Computed values

- tetragonal GeRu<sub>2</sub>Si in P4/mmm: DFT-PBE volume 13.4 Å³ per atom
- FeSi-type osmium monosilicide: DFT (r2SCAN) volume 13.5 Å³ per atom [experiment: volume = 13.22 Å³/atom (diffraction)]
- monoclinic SSn<sub>2</sub>Te in Cm, under uniaxial strain of -3% in the [100] direction: DFT-PBEsol volume 26.8 Å³ per atom
- orthorhombic MoW in Cmmm: DFT (r2SCAN) volume 15.8 Å³ per atom
- TaSnS2Se2 in P-6m2: PBE+D3(BJ) volume 21.6 Å³ per atom
- RhCo3 in P-6m2, at 5 GPa: CHGNet 0.3.0 (machine-learned potential) volume 11.6 Å³ per atom
- trigonal Hg<sub>2</sub>S<sub>2</sub>SeZn in P3m1, under uniaxial strain of -1% in the [1-100] direction: Stillinger-Weber (force field) volume 24.1 Å³ per atom
- tetragonal Al<sub>2</sub>Ir in P4/mmm: DFT-PBEsol volume 16.9 Å³ per atom
- cubic cadmium(II) fluoride: PET-OMat-S+D3(BJ) (machine-learned potential) volume 13.5 Å³ per atom [experiment: volume = 13.03 Å³/atom (diffraction)]
- trigonal CsInMo<sub>2</sub>O<sub>8</sub> in P-3m1: DFT (r2SCAN) volume 20.2 Å³ per atom
- CuS in F-43m: DFT (LDA) volume 16.4 Å³ per atom [experiment: CuS (P63/mmc): volume = 17.01 Å³/atom (diffraction)]
- K3NaCu4Mo4N8 in I-4m2, at 1.5 GPa: DFT-PBE volume 16.1 Å³ per atom
- trigonal Cd<sub>3</sub>SSe<sub>2</sub> in P-3m1, at p = 3 GPa: DFT-PBEsol volume 20.6 Å³ per atom
- monoclinic CrHV in Cm, (001)-plane biaxial strain: +4.5%: DFT-PBE volume 9.5 Å³ per atom
- rock-salt ZrN in Fm-3m: SCAN volume 12.1 Å³ per atom [experiment: volume = 11.99 Å³/atom (diffraction)]
- Heusler Co<sub>2</sub>FeGe in Fm-3m, at p = 7.5 GPa: CHGNet 0.3.0 (machine-learned potential) volume 11.3 Å³ per atom